According to PET-OMAD-S+D3(BJ) (machine-learned potential), wurtzite ZnSe has a volume of 21.7 Å^3/atom. Measurements on it find a volume of 22.39 Å³/atom (diffraction).
At the SCAN level, BaSrMg4 [F-43m, cubic] shows a volume of 32.7 Å^3/atom.
According to rev-vdW-DF2, 3R-MoSSe ((0001) biaxial strain, ε = +0.75%) has a volume of 19.3 Å^3/atom.
According to MACE-MPA-0 (machine-learned potential), ScAu2AgGa2 [P-3m1, trigonal] has a volume of 18.1 Å^3/atom.
According to DFT (PBEsol), Sr5CaAg4Zn2 [C2/m, monoclinic] has a volume of 27.5 Å^3/atom.
According to optB88-vdW, face-centered cubic Ag ((111) biaxial strain, ε = +1.5%) has a volume of 18.1 Å^3/atom. When unstrained Ag (Fm-3m) is measured, the volume is 17.05 Å³/atom (293 K, diffraction).
At the DFT (PBEsol) level, AuSbS2 [P-1, triclinic] shows a volume of 25.3 Å^3/atom.
According to DFT-LDA, hexagonal MoP has a volume of 14.0 Å^3/atom. As measured, it has a volume of 14.35 Å³/atom (diffraction).
At the HSEsol level, TaVSn2 [Imm2] shows a volume of 20.8 Å^3/atom.
At the DFT (PBEsol) level, GaAl2PAs2 [I-4m2] (+1.2% biaxial strain in the (001) plane) shows a volume of 22.2 Å^3/atom.
According to HSE06 hybrid DFT, cubic BaFeO3 has a volume of 12.2 Å^3/atom. In experiments on BaFeO3 (R3m), the volume is 13.08 Å³/atom (293 K, diffraction).
According to DFT (PBEsol), Ta4Pt [Fmmm, orthorhombic] has a volume of 17.1 Å^3/atom.
According to r2SCAN meta-GGA, PbVAsO6 [P312, trigonal] has a volume of 12.7 Å^3/atom.
According to DFT (PBEsol), AlGaSi2O6 [P31m, trigonal] has a volume of 11.4 Å^3/atom.
According to PET-OMat-S (machine-learned potential), SrSnTeO6 [P312, trigonal] has a volume of 15.2 Å^3/atom.
According to revTPSS, Ba2BeN2 [I4/mmm, tetragonal] (uniaxial [100] strain of +1.5%) has a volume of 20.5 Å^3/atom.